First-principles data

r²SCAN run on AlB2-type YbSi₂ finished: magnetic moment = 0.00 μ_B/atom
HSE run on tetragonal PbSc₂Te₄ (I4₁/amd, no. 141) finished: computed bandgap = 1.14 eV
r2SCAN+rVV10 with the gap of HSE06, with independent particles run on SrGa2Te4 (Cccm) finished: thin-film extinction coefficient (k) at λ = 193 nm = 2.49, 193 nm refractive index (RI) of the film = 1.76
linear response in r2SCAN run on orthorhombic Zr₃CuO (Cmcm, no. 63) finished: total EPC strength = 0.73
HSE06+D3 run on MoTeSe (P-3m1), temperature: 300 finished: lattice thermal conductivity along the c axis at 300 K (BTE, HSE06) = 3.98 W m⁻¹ K⁻¹
r2SCAN's bands fitted to HSE06's (with spin-orbit coupling) run on Cd3TeS2 (Fdd2) finished: bandgap of the input band structure (HSE06 with SOC) = 1.56 eV
r2SCAN+rVV10 run on Ca5Al2Bi6 (Pbam) finished: orientationally averaged coefficient of linear thermal expansion αL at 300 K from fully quasiharmonic r²SCAN calculations = 17.3 ppm/K, absolute ratio of negative- to positive-Grüneisen mode contributions to thermal expansion at 300 K, calculated with r²SCAN = 0.00 %, isentropic pressure derivative of temperature (∂T/∂p)_S at 300 K (vdW-corrected r2SCAN) = 10.93 K/GPa
r²SCAN run on monoclinic FeCoSi₂ (P2₁, no. 4) finished: heat of formation = -0.40 eV atom⁻¹
r2SCAN+U run on Zn2V3O8 (P63mc) (remark: the magnetic order is undecided) finished: maximum local magnetic moment = 0.81 μ_B, saturation magnetic polarisation Js = 0.26 T, energy by which FM order is favored over the best competing order = 1 meV per magnetic atom
r²SCAN run on orthorhombic Cu₇S₄ (Pnma, no. 62), (112) facet finished: WF = 5.29 eV
r²SCAN run on monoclinic Tb₂Rh₂Ge (C2/c, no. 15) finished: density = 10.00 g/cc, ΔE vs. competing phases = 40 meV per atom, total DOS at the Fermi energy = 0.61 per eV per atom
r²SCAN run on A-site-ordered perovskite CaCu₃Ti₄O₁₂ finished: mean atomic volume = 10.1 Å³ per atom [observed: volume = 10.01 Å³/atom (diffraction)]